Calculated properties

## post-perovskite CaIrO3
BLYP results
lattice constant a: 3.238 Å
lattice constant b: 10.022 Å
lattice constant c: 7.414 Å
measured: a = 3.147, b = 9.859 Å (post-perovskite, Cmcm setting, diffraction, on the paper's own axes)

## rutile-type CrO2
r2SCAN results
spin moment of Cr: 1.84 μB

## eskolaite (Cr2O3), on the r2SCAN+U structure
RPA results
remark: from antiferromagnetic bcc Cr and O₂ molecules
energy of formation: -2.3 eV per atom
measured: formation enthalpy -1139.7 kJ/mol (298 K)

## MgO (Fm-3m)
optB88-vdW results
elastic constant C33: 289 GPa
elastic constant C44: 148 GPa
elastic constant C66: 148 GPa
measured: C44 151.4 GPa (NaCl type, single crystal)

## Na2In2GeSe6 (Cc)
r2SCAN+D3 results
energy of formation: -0.8 eV per atom

## TbB4 (P4/mbm)
PBEsol results
elastic constant C33: 452 GPa
elastic constant C44: 118 GPa
elastic constant C66: 134 GPa

## β-K2SO4-type Tl2SeO4
PBEsol results
remark: it relaxed far from the starting structure
lattice constant a: 7.870 Å
lattice constant b: 5.796 Å
lattice constant c: 11.378 Å
measured: a = 7.939, b = 6.084, c = 10.965 Å (diffraction, on the paper's own axes)

## BaCoF4 (Cmc2_1)
HSE06+D3 results
calculated least direct gap: 5.13 eV

## Bi12GeO20 (I23)
PBE0 results
isotropic shear modulus: 29.7 GPa
isotropic Young's modulus: 76.1 GPa
isotropic Poisson's ratio: 0.281
elastic constant C11: 121 GPa
elastic constant C12: 26.6 GPa
elastic constant C13: 26.6 GPa
measured: shear modulus 32 GPa, Young's modulus 82 GPa, Poisson's ratio 0.216 (cubic, single crystal, 295 K, Hill average of single-crystal constants, adiabatic, resonance), C11 128 GPa (single crystal, 300 K), C12 29.42 GPa (single crystal, 300 K)

## Cr23C6 (Fm-3m)
PBE0 results
energy of formation: 0.2 eV per atom
measured: formation enthalpy -87.2 kcal/mol (298 K)

## V4O7 (P-1)
vdW-DF-cx results
spin moment of V: 1.23 μB

## Tm2S3 (Ia-3)
optB88-vdW results
lattice constant a: 12.506 Å
measured: a = 12.449 Å (θ, Mn2O3 type)

## L21 Mn2VGa
revTPSS results
lattice constant a: 5.753 Å
measured: a = 5.914 Å (polycrystal, powder XRD)

## Nb3Ir (Pm-3n)
SCAN results
energy of formation: -0.6 eV per atom

## RbPb2Cl5 (P2_1/c), on the r2SCAN+rVV10 structure
r2SCAN with spin-orbit coupling results
calculated band gap: 3.4 eV
measured: band gap 4.83 eV (monoclinic)

## olivine LiMnPO4
PBE0 results
volume: 11 Å³ per atom
measured: volume 10.81 Å³/atom (diffraction)